tetragonal AgPbAsS4 (I-4, no. 82) | HSE06 | calculated minimum direct band gap: 2.591 eV
triclinic C5H4N2O3Se2 (P-1, no. 2), at the lattice parameters of C5H4N2O3S2 | r²SCAN0 | calculated minimum direct band gap: 4.078 eV
AlN (Fm-3m), -0.75% uniaxial strain along [001] | HSE06 | calculated minimum direct band gap: 7.388 eV | orientationally averaged effective hole mass (harmonic average): 0.593 m_0 | E(ε) − E(0): 0.584 meV per atom | uniaxial tensile stress (negative in compression): -2.933 GPa [measured: AlN (F-43m): smallest direct gap = 5.93 eV (film, spectroscopic ellipsometry)]
tetragonal LiBaSeF (P4/nmm, no. 129) | WC | calculated minimum direct band gap: 3.127 eV